Calculated properties

* Sn₃CdS₄ (Pm3̄m): LDA cell volume per atom 22.1 Å^3/atom
* Mn₅Co (Amm2): r2SCAN+rVV10 mean density of states in a window of roughly ±0.2 eV centred on EF 1.219 states/eV per atom
* HfVF₆ (Fm3̄m): WC cell volume per atom 16.4 Å^3/atom [measured: volume = 16.25 Å³/atom (diffraction)]
* CsYbBr₃ (Pm3̄m): MACE-MPA-0 (machine-learned potential) compression modulus 23 GPa
* YFe2Ge2 (I4/mmm): PET-OMat-S (machine-learned potential) (remark: doubtful: it relaxed to a cell whose proportions differ from the given one's by over 8%) cell volume per atom 16.2 Å^3/atom
* TaFe4Cd (F-43m): TPSS mean density of states in a window of roughly ±0.2 eV centred on EF 0.690 states/eV per atom, spin polarization near EF 12.11 %, largest atomic spin magnetic moment 1.880 Bohr magnetons
* BaLaCuS₂Se (Cmcm): TPSS calculated band-gap energy 1.32 eV
* Lu₃As₂Se (P3̄m1): SevenNet-l3i5 (machine-learned potential) Voigt–Reuss–Hill shear modulus 40.84 GPa, VRH Young's modulus 104.1 GPa, c11 131.2 GPa, c12 47.66 GPa, c13 56.40 GPa, c33 110.7 GPa
* HgAlInS2Te2 (C2): r2SCAN mean distance between the mercury site and the 4 closest atoms 2.735 angstrom
* Rb2InBiCl6 (R3): HSE06 calculated lowest direct bandgap 2.979 eV
* EuOBr (P4/nmm), uniaxial strain ε = +0.8% along [001]: rev-vdW-DF2+SOC net magnetization 1.99 μB/atom
* In₃Au₂Co₂Sb₃ (P3m1): PET-OMat-S (machine-learned potential) compression modulus 74 GPa
* Cr₂AlInSe₆ (Cm), ISPIN = 1: r2SCAN (remark: doubtful: it includes the strain energy of another functional's geometry) ΔE vs. ferromagnetic start 2233 meV per Cr atom
* CeBiTe (P4/nmm), on the lattice of LaBiTe: PBEsol mean density of states in a window of roughly ±0.2 eV centred on EF 3.367 states/eV per atom, spin polarization near EF 88.99 %, largest atomic spin magnetic moment 0.804 Bohr magnetons
* Ti₂Ir₂Co₂CdGa (P4̄m2): PBEsol compression modulus 215 GPa
* BF₂ (P2₁/c), at 1 GPa: HSE06+BSE binding energy Eb of the lowest-energy direct exciton 3.371 eV, lowest bright exciton energy 3.502 eV, 589 nm refractive index with excitonic contributions included 1.504
* Sr₃Sc₂TiO₉ (P3̄m1): MACE-MPA-0 (machine-learned potential) ΔEf -3.06 eV per atom
* Ba₄Hf₃O₁₀ (I4/mmm): MACE-MPA-0 (machine-learned potential) compression modulus 135 GPa
* B₄P₃As (Amm2), lattice fixed to that of B₄P₃Sb: PBEsol compression modulus 117 GPa
* Ba₄AgAu₂Bi (R3m), R3m chemical order, 25% hetero-pairs: PET-OMat-S (machine-learned potential) ΔE relative to the R3̄m configuration -0.815 meV per atom
* Sr₄SSe₃ (P4/mmm): r2SCAN ΔEf -2.39 eV per atom
* MgTiF6 (P-31c), -1.5% uniaxial strain along [0001]: PBEsol elastic strain energy 0.847 meV per atom, uniaxial stress (+ tensile, − compressive) -1.402 GPa
* WMoS2Se2 (P-6m2): rev-vdW-DF2 electron effective mass m* 0.64 m_e
* HfZr2PtSe8 (Pm): rev-vdW-DF2 ΔE relative to the P2/m configuration -3.765 meV per atom
* YNbSe₄ (C2/c), (100) plane strained biaxially by +0.75%: r2SCAN elastic strain energy 0.891 meV per atom, mean in-plane normal stress in the tension-positive convention 0.861 GPa
* Ag₃ClI₂ (Imm2): MACE-MPA-0 (machine-learned potential) cell volume per atom 33.6 Å^3/atom
* TiHfTaSe6 (P3m1): optB88-vdW (remark: doubtful: it includes the strain energy of another functional's geometry) ΔEf -1.11 eV per atom
* CuSb2Se6 (C2/m): r2SCAN+rVV10 cell volume per atom 25.4 Å^3/atom
* D022-ordered CrNi₃: LDA net magnetization 0.00 μB/atom
* Y₄CSeS (Imma): WC calculated band-gap energy 0.00 eV
* MgCdS₂ (P3m1), +2% biaxial strain parallel to (101̄0), zero out-of-plane strain: PBEsol+D3(BJ) reciprocal of the direction-averaged inverse hole effective mass 0.489 m_e
* Zr₂Co₂Ni (Immm): MACE-MPA-0 (machine-learned potential) compression modulus 159 GPa